Ag2KPS4 in #121; HSEsol; calculated VBM–CBM gap: 2.36 eV; vs experiment: optical gap = 2.92 eV (at an unstated temperature, from a Tauc plot)
barium silver gold fluoride (BaAgAuF6) in #5, +6.75% shear, axes [001] and [010]; r²SCAN; calculated VBM–CBM gap: 0.72 eV
CsCl-type CsI in Pm-3m, at 1 GPa; LDA; bulk modulus K: 22 GPa; vs experiment: CsI (cesium chloride, Pm-3m) at ambient pressure: bulk modulus = 12.9 GPa (single crystal, from stiffness constants)
CdPdAu6 intermetallic in #139; LDA (VWN); calculated VBM–CBM gap: 0.00 eV
Zr2AuAg intermetallic in #25; PBEsol; bulk modulus K: 129 GPa
CdS5SeZn5 in #156; LDA; hole eff. mass (directional harmonic avg.): 0.414 m_0
Sr6PtAg intermetallic in #38; PET-OMat-S (machine-learned potential) (remark: without LO-TO splitting); maximum zone-center phonon frequency (no LO-TO splitting): 120 cm-1
BaZn2Sn intermetallic in #166; SevenNet-0 (machine-learned potential); formation energy: -0.34 eV per atom
AsTeCl in P63mc; LDA; bulk modulus K: 35 GPa
LaLuV2O8 in I-4m2; PBEsol; lowest zone-center optical phonon frequency (negative if imaginary): 73.24 cm-1; average high-frequency dielectric constant: 4.385; direction-averaged n(0): 2.094; refractive index difference n_e − n_o: 0.210
lanthanum indium sulfide (LaInS2) in #160; vdW-DF2; hole eff. mass (directional harmonic avg.): 0.516 m_0
cesium tin hydride (CsSnH) in #40; r²SCAN; V/N: 34.5 Å³ per atom
BaMg3 in Pmmm; MS-PBEl (remark: doubtful); mean Fermi speed: 4.381 10⁵ m/s
magnesium polonide (MgPo) in #216; PET-MAD-S 1.6+D3(BJ) (machine-learned potential); V/N: 35.9 Å³ per atom
BaSrPtGa intermetallic in #160; PBEsol; electronic density of states near the Fermi level (within about 0.2 eV): 0.959 states/eV per atom; mean Fermi speed: 3.053 10⁵ m/s; polycrystalline shear modulus in the Voigt-Reuss-Hill approximation: 7.55 GPa; Hill-averaged Young's modulus: 20.17 GPa; elastic stiffness coefficient c11: 53.90 GPa; elastic stiffness coefficient c12: 31.33 GPa
magnesium aluminum boride (MgAl2B6) in #191; r²SCAN; a: 5.237 Å; c-axis length: 3.292 Å; mass density: 3.040 g/cm^3; average nearest-neighbor distance ⟨d_NN⟩: 1.949 Å
VAl2F4 in I4/mmm; r²SCAN; lowest zone-center optical phonon frequency (negative if imaginary): 78.72 cm-1
molybdenum vanadium carbide (MoVC) in #122; optB88-vdW; electronic density of states near the Fermi level (within about 0.4 eV): 0.735 states/eV per atom
barium yttrium oxide (BaY2O4) in #63; r²SCAN; V/N: 15.8 Å³ per atom
TaWMo4 intermetallic in #164; r²SCAN; V/N: 16.0 Å³ per atom
zirconium rhenium tin sulfide (ZrReSn2S8) in #12; PBEsol; calculated VBM–CBM gap: 0.00 eV
strontium mercury indium germanide (SrHgIn2Ge) in #107, -2.4% biaxial strain parallel to (110); PET-MAD-S 1.6 (machine-learned potential); energy difference ΔE with respect to the unstrained lattice: 6.765 meV atom⁻¹; half-trace of the in-plane stress tensor (compression negative): -1.742 GPa
Ca2La4Pb2ON in I4/mmm; PBEsol (remark: without LO-TO splitting); maximum zone-center phonon frequency (no LO-TO splitting): 349 cm-1
ordered Sc2TiMg0.5Zn0.5N in #139; r²SCAN+D3(BJ) (remark: doubtful: the cell and its end members may not have kept one structure); E_mix (ref. Sc2TiZnN and Sc2TiMgN, both P4/mmm): 11.50 meV atom⁻¹